Computed values

| Crystal | Space group | System | Functional | Result | observed |
|---|---|---|---|---|---|
| monoclinic P<sub>4</sub>O<sub>6</sub> | P2<sub>1</sub>/m, #11 | O-site F (F<sub>O</sub>) | the study of a defect in HSE06 (with r²SCAN+rVV10's lattice and size correction) | defect acceptor ionization energy E<sub>A</sub> − E<sub>V</sub> calculated with HSE06 3.03 eV; HSE06 trap depth of the deepest defect level, relative to the nearest band edge 2.17 eV; dopant donor level below the CBM (HSE06) 2.17 eV | - |
| tephroite (Mn<sub>2</sub>SiO<sub>4</sub>) | - | - | r²SCAN+U | modulus of rigidity (G) 53 GPa; modulus of elasticity in tension 140 GPa | shear modulus = 54 GPa (olivine, single crystal, 298 K, isotropic average) |
| Ag2BeSiSe2S2 | P1 | - | r²SCAN+rVV10 | total magnetic moment per atom 0.0 Bohr magnetons per atom | - |
| monoclinic Ga<sub>6</sub>ScY<sub>16</sub>GdO<sub>36</sub> | Cm, #8 | - | hybrid DFT (HSE06) | theoretical band gap 5.4 eV | - |
| K2Cu3AlTe4 | C222 | - | DFT (r2SCAN) | E<sub>form</sub> -0.6 eV atom⁻¹ | - |
| cubic Ga<sub>8</sub>As<sub>7</sub>P (110) surface | F-43m, #216 | - | DFT (r2SCAN) | surface energy 0.7 J m-2 | - |
| trigonal Be<sub>4</sub>TeSe<sub>3</sub> (10-10) surface | P3m1, #156 | - | r²SCAN+rVV10 | surface energy 0.6 J m-2 | - |
| tetragonal barium lanthanum bismuth selenide Ba<sub>4</sub>LaBiSe<sub>4</sub> | I4/m, #87 | - | DFT (r2SCAN) | incompressibility 39 GPa | - |
| ilmenite KSbO<sub>3</sub> | - | - | PBE0 | theoretical band gap 5.4 eV | - |
| orthorhombic cesium indium hydride CsInH<sub>4</sub> (210) surface | Pnma, #62 | - | DFT (r2SCAN) | surface energy 0.1 J m-2 | - |
| cubic potassium lithium yttrium hydride K<sub>2</sub>LiYH<sub>6</sub> | Fm-3m, #225 | - | hybrid DFT (HSE06) | theoretical direct gap E<sub>g</sub>^dir 4.15 eV; theoretical SOC-corrected band gap 3.51 eV | - |
| Ir2GaAl | Fm-3m | - | DFT (r2SCAN) | mean E<sub>vac</sub> for a set of vacancies -0.48 eV | - |
| PbO | Cmcm | - | the study of doping limits (r²SCAN+rVV10, against HSE06's band edges) | lowest Fermi level attainable by p-type doping, referenced to the VBM 0.10 eV; CBM energy minus n-type Fermi-level pinning energy 0.29 eV | - |
| hexagonal hafnium zirconium carbide HfZr<sub>3</sub>C<sub>4</sub> | P-6m2, #187 | - | DFT (r2SCAN) | equilibrium crystal shape (ECS) elongation 1.35; Wulff shape flatness 1; relative area of the most exposed facet family in the Wulff construction 52 %; weighted surface energy of the Wulff shape 2.44 J m-2; energy of formation of a 5 nm nanocrystal -0.621 eV atom⁻¹; equilibrium morphology sphericity 0.93 | - |
| CaLu2O4 | Fd-3m | - | DFT (r2SCAN) | modulus of rigidity (G) 52 GPa; modulus of elasticity in tension 137 GPa | - |
| hexagonal Ge<sub>3</sub>N<sub>4</sub> | P6<sub>3</sub>/m, #176 | - | DFT (r2SCAN) | modulus of rigidity (G) 76 GPa; modulus of elasticity in tension 190 GPa | Ge3N4 (Fd-3m): shear modulus = 188 GPa (laser ultrasonics) |